Computed values

HSE predicts that tetragonal potassium zinc tin selenide (K2ZnSnSe4) (I-42m, tetragonal) has a calculated E_gap of 2.76 eV.
HSE gives triclinic lutetium bismuth niobium oxide (Lu16Bi15NbO48) (P1, triclinic) a calculated E_gap of 1.44 eV.
r²SCAN predicts that rhombohedral lithium scandium oxide (Li4Sc2O5) (R3m, rhombohedral) has a calculated E_gap of 3.25 eV.
Experiment gives Y2O3 (Ia-3) a band gap of 5.6 eV (approximate). HSE gives B-type yttrium(III) oxide a calculated E_gap of 5.61 eV.
r²SCAN predicts that monoclinic calcium nickel carbide (Ca4Ni3C5) (C2/m, monoclinic) has a calculated E_gap of 0.00 eV.
HSE gives orthorhombic ordered CdSe0.2S0.8 (Cmc21, orthorhombic) a calculated E_gap of 2.04 eV.
HSE predicts that BiSb2 (P-3m1) has a calculated E_gap of 0.00 eV.
r2SCANh gives monoclinic magnesium mercury manganese sulfide (Mg18Hg17MnS36) (C2, monoclinic) a calculated E_gap of 2.13 eV.
GW (G0W0@HSE06) gives trigonal ordered Mg0.2Cd0.8O (P3m1, trigonal) (start: HSE06) a calculated E_gap of 1.67 eV.
HSE gives rhombohedral mercury phosphide (HgP) (R-3m, rhombohedral) a calculated E_gap of 0.31 eV.
HSE gives tetragonal LaCdPO (P4/nmm, tetragonal) a calculated E_gap of 2.19 eV.
HSE gives orthorhombic ordered Hg0.25Zn0.75O (Pmn21, orthorhombic) a calculated E_gap of 1.27 eV.
r²SCAN predicts that cubic LiAl31 intermetallic (Pm-3m, cubic) has a calculated E_gap of 0.00 eV.
DD-r2SCANH with spin-orbit coupling gives hexagonal strontium tin oxide (Sr2Sn3O8) (P63mc, hexagonal) a calculated E_gap of 5.19 eV.
r²SCAN predicts that ThIr2O6 (P-31m) has a calculated E_gap of 0.00 eV.
HSE06+D3 predicts that orthorhombic strontium bismuth sulfide (Sr2Bi2S5) (Pnma, orthorhombic) has a calculated E_gap of 1.79 eV.
r2SCANh predicts that tetragonal ZnIn2GeN4 (I-42m, tetragonal) has a calculated E_gap of 1.45 eV.
Experimentally, Ag2HgSnS4 (orthorhombic) has a band gap of 1.45 eV (77 K). HSE gives tetragonal silver mercury tin sulfide (Ag2HgSnS4) (I-42m, tetragonal) a calculated E_gap of 1.01 eV.
G0W0 with spin-orbit coupling gives tetragonal Ca2InPN4 (I-4, tetragonal) a calculated E_gap of 3.95 eV.
HSE predicts that monoclinic barium platinum oxide (Ba3Pt2O7) (Cc, monoclinic) has a calculated E_gap of 0.56 eV.
r2SCANh gives Y27SbN26 (Fm-3m) a calculated E_gap of 0.64 eV.
Measurements on LaRhO3 (Pnma) find a band gap of 1.35 eV. DD-r2SCANH with spin-orbit coupling gives perovskite lanthanum rhodate a calculated E_gap of 1.74 eV.
Experiment gives NiWO4 (P2/c) an optical gap of 3.0 eV (from a Tauc plot that assumes an indirect gap, at room temperature, by optical absorption, on a platelet of compacted powder). HSE gives wolframite nickel(II) tungstate a calculated E_gap of 4.09 eV.
G0W0 with spin-orbit coupling predicts that triclinic potassium bismuth oxide (K3BiO4) (P-1, triclinic) has a calculated E_gap of 3.76 eV.